DFT results

Formula & Symmetry & Case & observed & Method & Average volume per atom [Å^3/atom] \\
\hline
monoclinic GaCsSe$_{2}$ & C2/c & under 1 GPa & - & DFT (LDA) & 29.4 \\
tetragonal PdMo$_{2}$V$_{3}$ & P4/mmm & - & - & DFT (r2SCAN) & 14.3 \\
Ti5Pd & P4/mmm & - & - & DFT (r2SCAN) & 16.7 \\
hexagonal Al$_{3}$CoY$_{3}$Si$_{2}$ & P-62m & - & - & hybrid DFT (HSE06) & 18.7 \\
tetragonal HgMgLi$_{2}$Sb$_{2}$ & P-4m2 & - & - & DFT (r2SCAN) & 24.6 \\
tetragonal AlCoPt$_{2}$ & P4/mmm & - & - & DFT (r2SCAN) & 13.8 \\
triclinic Zn$_{3}$Mg$_{3}$S$_{2}$Se$_{2}$Te$_{2}$ & P1 & - & - & DFT (r2SCAN) & 25.3 \\
zincblende magnesium telluride & - & - & MgTe (P63mc): volume 33.00 Å³/atom (diffraction) & PET-MAD-S 1.6 (machine-learned potential) & 33.7 \\
trigonal InLu$_{3}$Mg$_{2}$ & P-3m1 & - & - & MS-PBEl & 25.1 \\
monoclinic NaCs$_{3}$Fr$_{2}$H$_{6}$ & Cm & - & - & PET-MAD-S 1.6+D3(BJ) (machine-learned potential) & 28.7 \\
BeZn3S4 & P-43m & +1.6% uniaxial strain along [001] & - & DFT (r2SCAN) & 18.3 \\
monoclinic Mg$_{2}$Si$_{2}$PSb$_{3}$ & C2 & - & - & optB86b-vdW & 27.7 \\
rhombohedral Zn$_{5}$S$_{2}$SeTe$_{2}$ & R3m & - & - & r2SCAN+D3(BJ)-ATM & 23.4 \\
tetragonal Pd$_{2}$YGe$_{2}$ & I4/mmm & - & - & PET-OMAD-S (machine-learned potential) & 17.8 \\
trigonal Zn$_{2}$BeTe$_{3}$ & P3m1 & under 1 GPa & - & hybrid DFT (HSE06) & 26.3 \\
hexagonal Al$_{2}$GaLa$_{2}$Ge & P-6m2 & (0001)-plane biaxial strain: -0.5% & - & rev-vdW-DF2 & 24.0 \\